Computed values

compound, symmetry, system, expt., method, remark, result
Mg2Pt3Si, R-3m, "neutral Pt-on-Mg antisite defect (Pt_Mg), 24-atom cell", -, DFT (r2SCAN), -, density of states within about 0.4 eV of the Fermi level 0.264 states/eV per atom
Hf2Co3Si4, P2_1/c, "neutral Co vacancy defect (Vac_Co) (6-fold site), 36-atom cell, from the pure elements", -, hybrid DFT (HSE06), doubtful: it includes the strain energy of another functional's geometry, formation energy 1.53 eV
Al3PAs2, P6_3mc, "Se substituting for As (Se_As) (site 1 of 2), 1 in 16", -, DFT (r2SCAN), -, lattice constant a 3.966 Å; lattice constant c 19.47 Å; mean distance from the doped site to its 4 nearest neighbours 2.538 Å; change in volume per atom 0.073 %
In8Sn, I4/mmm, "(110) surface plane, 6.8 Å film", -, DFT-PBEsol, -, work function 4.15 eV
Cu5Zn2Al, -, "slab cut parallel to the (100) plane, about 7 Å thick ({110} on the underlying tetragonal axes), with Sn for the outermost Al", -, DFT-PBEsol, -, work function 4.56 eV
CuAg5Sn2Sb2, Pm, -, -, hybrid DFT (HSE06), -, formation energy 0.07 eV per atom
HfTiN2, C2/m, "(100) surface plane, 4.6 Å film", -, PET-OMat-S (machine-learned potential), -, surface energy 2.54 J/m²
BaAgTeF, P4/nmm, "Zn substituting for Ag (Zn_Ag), 1 in 8", -, vdW-DF-cx, -, calculated widest gap near the Fermi level 1.294 eV; calculated gap between filled and empty levels 0.000 eV
Zr2Ti4MoN7, C2/m, "(001) surface plane, 13.5 Å film", -, DFT-PBEsol, -, surface energy 2.06 J/m²
TiPtAl5, P4/mmm, -, -, HSEsol, -, density of states within about 0.4 eV of the Fermi level 0.364 states/eV per atom
InAl4N5, Imm2, -, "Al0.8In0.2N (alloy, P63mc): band gap = 4.24 eV (film, along c, 300 K, spectroscopic ellipsometry)", hybrid DFT (HSE06), -, calculated widest gap near the Fermi level 3.408 eV; calculated gap between filled and empty levels 3.408 eV
CmO2, Fm-3m, "F substituting for O, 1 in 16", -, DFT-PBEsol, doubtful, density of states within about 0.4 eV of the Fermi level 0.613 states/eV per atom; spin polarisation near the Fermi level 100 %
Ga7AlP4As4, R3m, "Cd substituting for Ga (Cd_Ga) (site 2 of 7), 14.3% Cd", -, mTASK, "doubtful: the k-mesh, or the interpolation on it, may be too coarse", net spin moment of the cell 0.358 μB; largest spin moment on one atom 0.176 μB
RbYS2, R-3m, "Ba substituting for Rb, 1 in 7", "RbYS2 (R-3m): band gap = 4.04 eV (doped, band edge in photoluminescence excitation)", DFT-PBEsol, -, calculated widest gap near the Fermi level 2.009 eV; calculated gap between filled and empty levels 0.000 eV
zinc-blende GaP, F-43m, "Re substituting for Ga (Re_Ga), 1 in 16", undoped GaP (F-43m): band gap = 2.26 eV (300 K), hybrid DFT (HSE06), -, calculated widest gap near the Fermi level 1.451 eV; calculated gap between filled and empty levels 1.451 eV
ScCu5Sn2, P4/mmm, "neutral Sn vacancy defect (Vac_Sn) (12-fold site), 32-atom cell", -, DFT-PBEsol, -, mean outward shift of the defect site's first shell of neighbours 0.028 Å; largest shift of a host atom 0.466 Å
fluorite-type PtSn2, Fm-3m, "Al substituting for Pt, 1 in 8", -, DFT (LDA), doubtful: it includes the strain energy of another functional's geometry, substitution energy 1.93 eV
Y6PtIn2, P-62m, "Hf substituting for Y (Hf_Y) (14-fold site), 1 in 18", -, r2SCAN+SOC, doubtful: it includes the strain energy of another functional's geometry, substitution energy 0.43 eV
TiWCoPt, Pmmm, -, -, hybrid DFT (HSE06), -, density of states within about 0.4 eV of the Fermi level 0.630 states/eV per atom
WZ GaAs, -, -, "GaAs (F-43m): shear modulus = 46.6 GPa, Young's modulus = 116 GPa", DFT-PBEsol, -, shear modulus (Hill average) 42.54 GPa; Young's modulus (Hill average) 105.9 GPa; elastic constant C11 131.7 GPa; elastic constant C12 44.66 GPa; elastic constant C13 28.84 GPa; elastic constant C33 152.9 GPa
BaZn2Bi2, P-3m1, "(10-11) surface plane, 7.2 Å film", -, hybrid DFT (HSE06), -, ionization potential 3.90 eV
Sc2PtNiZn4, Amm2, -, -, DFT (r2SCAN), -, volume 16.1 Å³ per atom
HfTi2Te6, P-31m, "2D form, 1 layer", -, r2SCAN+SOC, doubtful, density of states within about 0.2 eV of the Fermi level 0.451 states/eV per atom
HfFePdAl, I-4m2, "neutral Pd-on-Hf antisite defect (Pd_Hf), 32-atom cell", -, DFT (r2SCAN), -, density of states within about 0.4 eV of the Fermi level 0.539 states/eV per atom; net spin moment of the cell 0.000 μB; largest spin moment on one atom 2.468 μB
Nb4WCr3N4, P4mm, "neutral Nb vacancy defect (Vac_Nb) (site 2 of 4), 48-atom cell, from the pure elements", -, DFT-PBEsol, -, formation energy 3.46 eV
Ti4MnSe8, F-43m, -, -, hybrid DFT (HSE06), -, net magnetic moment 0.54 μB per atom
ScNb2B6, P-31m, "neutral Sc vacancy defect (Vac_Sc), 54-atom cell", -, hybrid DFT (HSE06), -, density of states within about 0.4 eV of the Fermi level 0.165 states/eV per atom
InAlAsSb, R3m, "(11-20) surface plane, 10.8 Å film", -, hybrid DFT (HSE06), -, surface energy 0.48 J/m²
HgTeSe2, C2/m, "2D form, 3 layers", -, GW (G0W0 from r2SCAN), -, calculated smallest direct gap 1.504 eV
BeH2, I-42d, "(110) surface plane, 5.6 Å film", -, PET-OMat-S (machine-learned potential), -, surface energy 0.94 J/m²
GeP, -, "Si substituting for P in a sheet, 1 in 24", -, DFT-PBEsol, "doubtful: a missing or small moment may come from starting with too little spin, or none", substitution energy 1.44 eV
Mg14InSn, P4/mmm, "Ga substituting for Mg (Ga_Mg) (site 2 of 5), 1 in 28", -, HSEsol, -, density of states within about 0.4 eV of the Fermi level 0.351 states/eV per atom